Simulation summary

According to MS2, HfTiO4 (hafnium titanate) in I41/a, No. 88 (remark: doubtful: it includes the strain energy of another functional's geometry) has a formation energy per atom of -3.45 eV/atom. Measurements on HfTiO4 (orthorhombic alpha-PbO2 type, disordered, Pbcn) find a formation enthalpy of -2034 kJ/mol, or -3.513 eV/atom (powder, 298 K, oxide-melt solution calorimetry with tabulated oxide enthalpies).
According to PBE+D3, BiSbSeTe2 in Pm, No. 6 (remark: doubtful: it includes the strain energy of another functional's geometry) has a formation energy per atom of -0.23 eV/atom.
At the PET-OMat-S (machine-learned potential) level, Ni5Pt2 in R-3m, No. 166 shows a formation energy per atom of 0.01 eV/atom.
At the DFT-LDA level, AlMo6Pt in Pm-3, No. 200 shows a formation energy per atom of -0.20 eV/atom.
According to r²SCAN+D4, HgTe2Zn in R3m, No. 160 (remark: doubtful: it includes the strain energy of another functional's geometry) has a formation energy per atom of -0.34 eV/atom.
At the r2SCAN meta-GGA level, HfO6SnSr2 in I4/m, No. 87 shows a formation energy per atom of -3.14 eV/atom.
At the DFT (PBE) level, B4OsRu in Pmm2, No. 25 (remark: doubtful: it includes the strain energy of another functional's geometry) shows a formation energy per atom of -0.25 eV/atom.
At the PET-OMat-S (machine-learned potential) level, Al3AsGaP3 in Amm2, No. 38 shows a formation energy per atom of -0.54 eV/atom.